Calculated properties

orthorhombic Al1 Ga1 Ni4 Sc1 Ti1 (Imm2, #44) was studied in SevenNet-0 (machine-learned potential), where its shear modulus (Hill average) equals 37.40 GPa, its Young's modulus (Hill average) equals 102.9 GPa, its highest zone-centre vibration of the computed cell equals 328.8 cm⁻¹, its energy of mixing from ScTiNi4Al2 and ScTiNi4Ga2 in the P-6m2 structure equals -1.172 meV/atom, its Poisson's ratio (Hill average) equals 0.375 and its longitudinal speed of sound in a polycrystal equals 5.454 km/s.
orthorhombic ordered Hf0.25Ti0.75Au (Fmm2, #42) was studied in PBEsol, where its net magnetic moment equals 0.34 μB/atom.
cubic Na3PSe4 (I-43m) was studied in r2SCAN, where its lattice constant a equals 7.309 Å. Experimentally, it has a = 7.309 Å (powder).
Within TM, an orthorhombic Ag1 Al1(001) slab (Pmmn, #59) (film 4.7 angstroms in thickness) is found to have a work function of 4.16 eV.
Neutral antisite Ga on the Ru sublattice (GaRu) in tetragonal Ga3 Pt1 Ru2 (P4/mmm, #123) (supercell of 24 atoms) was studied in r2SCAN, where its mean outward shift of the defect site's first shell of neighbours equals 0.128 Å and its largest shift of a host atom equals 0.273 Å.
Within PBEsol, Pb-site Bi (BiPb) (4-fold site) in tetragonal Ba1 F5 I1 Pb2 (P4/nmm, #129) (1 in every 8 substituted) is found to have a net spin moment of the cell of 0.926 μB and a largest spin moment on one atom of 0.162 μB.
Within HSE06+D3, a sheet of rhombohedral Ga1 Ge1 Se1 (R-3m, #166) (1-layer slab) is found to have an electron affinity of 4.00 eV.
a monoclinic F3 In1 Tl1(110) slab (C2/m, #12) (film 8.4 angstroms in thickness) was studied in PBEsol, where its ionization energy equals 6.13 eV.
A neutral vacancy on the Ta sublattice (VTa) (9-fold site) in T2-Ta5B2Si (supercell of 32 atoms) was studied in r²SCAN+SOC, where its density of states within about 0.4 eV of the Fermi level equals 0.345 states/eV per atom.
a monoclinic Cd1 Mg2 Se3(010) slab (Cc, #9) (film 6.3 angstroms in thickness) was studied in LDA (remark: doubtful: it includes the strain energy of another functional's geometry), where its surface energy equals 0.58 J/m2.
Within PBEsol, a neutral vacancy on the Ca sublattice (VCa) in monoclinic Ca2 Nb3 O8 (C2/m, #12) (relative to the pure elements, supercell of 26 atoms) (remark: doubtful: a missing or small moment may come from starting with too little spin, or none) is found to have a formation energy of 3.64 eV.
Within MACE-MPA-0 (machine-learned potential), Au13Cu2 (P-1) (remark: without LO-TO splitting) is found to have a highest zone-center phonon frequency of 136 cm-1.
Within HSE06, La2Cu2O5 (Pbam) (remark: doubtful: it includes the strain energy of another functional's geometry) is found to have a formation energy of -2.12 eV/atom.
A (11-20) film of Ag3 Pt1 (roughly 8 Å in thickness, corresponding to a {110} face of the cubic parent) was studied in HSE06, where its work function equals 4.18 eV.
Within HSE06, trigonal Ba3 F14 Sr1 Zn3 (P31m, #157) (remark: doubtful: it includes the strain energy of another functional's geometry) is found to have an energy of mixing from Sr4Zn3F14 and Ba4Zn3F14 in the P-62m structure of -8.795 meV/atom.
Within vdW-DF2, a (10-10) film of MgCu3Zn2 (about 11 Å thick) is found to have a work function of 4.14 eV.
trigonal Ag1 Pt2 Te3 (P-3m1, #164) was studied in MACE-MPA-0 (machine-learned potential), where its elastic constant C44 equals 6.91 GPa, its Poisson's ratio (Hill average) equals 0.377, its longitudinal speed of sound in a polycrystal equals 2.665 km/s, its transverse speed of sound in a polycrystal equals 1.184 km/s and its elastic Debye temperature equals 136.1 K.
Within MS-PBEl, triclinic Cs1 Li4 O8 Rb3 Si2 (P1, #1) (remark: doubtful: it includes the strain energy of another functional's geometry) is found to have an energy of mixing from Rb2Li2SiO4 and Cs2Li2SiO4 in the P-1 structure of 0.379 meV/atom.
an orthorhombic Co1 Sn1 Y1(100) slab (Pnma, #62) (film 14.4 angstroms in thickness) was studied in r2SCAN, where its work function equals 4.32 eV.
Neutral antisite Ga on the As sublattice (GaAs) (site 3 of 3) in tetragonal As2 Ga1 In3 P2 (P-4m2, #115) (supercell of 32 atoms) was studied in LDA (remark: doubtful), where its net spin moment of the cell equals 0.000 μB.
Within r2SCAN, a neutral O interstitial (O_i) in tetragonal Fe1 P1 Pd1 Pt4 (P4/mmm, #123) (relative to the pure elements, supercell of 28 atoms) (remark: not the ground state) is found to have a formation energy of 1.51 eV.
monoclinic Pb2 Se1 Sr1 Te2 (C2, #5) was studied in r2SCAN, where its mean electron effective mass equals 0.21 m_e.
Ga-site Re (ReGa) (site 2 of 2) in monoclinic Ca1 Ga4 O7 (C2/c, #15) (1 in every 8 substituted) was studied in PBEsol, where its substitution energy equals 4.96 eV.
Within r2SCAN, a neutral C interstitial (C_i) in monoclinic C4 Ta7 W1 (Pm, #6) (supercell of 24 atoms) is found to have a density of states within about 0.4 eV of the Fermi level of 0.315 states/eV per atom.